Simulation summary

4H-Ag (space group P63/mmc)
functional: DFT-LDA
volume per atom: 16.0 Å³/atom
experimental value: volume = 18.04 Å³/atom (diffraction)

platinum
functional: PW91
volume per atom: 15.7 Å³/atom
experimental value: volume = 15.09 Å³/atom (diffraction)

Cd2HgS3 (space group Imm2)
functional: PET-OMAD-S (machine-learned potential)
volume per atom: 24.9 Å³/atom

hexagonal silver oxide
functional: r2SCAN meta-GGA
volume per atom: 14.2 Å³/atom
experimental value: Ag2O (Pn-3m): volume = 17.98 Å³/atom (diffraction)

alpha-rhombohedral boron, at 10 GPa
functional: PET-MAD-S 1.6 (machine-learned potential)
volume per atom: 6.8 Å³/atom
experimental value: B (R-3m) at ambient pressure: volume = 7.32 Å³/atom (diffraction)

C2 Si1 Ti1 (space group R3m)
functional: r2SCAN meta-GGA
volume per atom: 11.7 Å³/atom

Nb2SiAs (space group P63/mmc)
functional: DFT (PBEsol)
volume per atom: 17.1 Å³/atom

Al1 As2 B1 (space group R3m), at 5 GPa
functional: TPSS
volume per atom: 17.6 Å³/atom

L21 NbRu<sub>2</sub>Al, at 9 GPa
functional: DFT (PBEsol)
volume per atom: 13.9 Å³/atom
experimental value: NbRu2Al (Fm-3m) at ambient pressure: volume = 14.43 Å³/atom (diffraction)

rock-salt PbSe (space group Fm-3m), at 4 GPa
functional: SCAN
volume per atom: 27.3 Å³/atom
experimental value: PbSe (Fm-3m) at ambient pressure: volume = 28.71 Å³/atom (diffraction)

fluorite-type CoSi2 (space group Fm-3m), at 4 GPa
functional: DFT (PBE)
volume per atom: 12.6 Å³/atom
experimental value: CoSi2 (Fm-3m) at ambient pressure: volume = 12.87 Å³/atom (diffraction)

niobium, at 3 GPa
functional: EAM (force field)
volume per atom: 17.8 Å³/atom
experimental value: Nb (Im-3m) at ambient pressure: volume = 18.56 Å³/atom (diffraction)

NaTl-type LiGa
functional: DFT (PBEsol)
remark: doubtful
volume per atom: 14.6 Å³/atom
experimental value: volume = 14.54 Å³/atom (diffraction)

ordered Cd<sub>0.5</sub>Zn<sub>0.5</sub>Te (space group P-4m2)
functional: DFT (PBEsol)
volume per atom: 31.0 Å³/atom

LiGaSi (space group F-43m)
functional: r2SCAN meta-GGA
volume per atom: 16.7 Å³/atom
experimental value: volume = 18.83 Å³/atom (diffraction)

AlB2-type TaB2 (space group P6/mmm), at 4 GPa
functional: PET-OMAD-S (machine-learned potential)
volume per atom: 8.9 Å³/atom
experimental value: TaB2 (P6/mmm) at ambient pressure: volume = 8.81 Å³/atom (diffraction)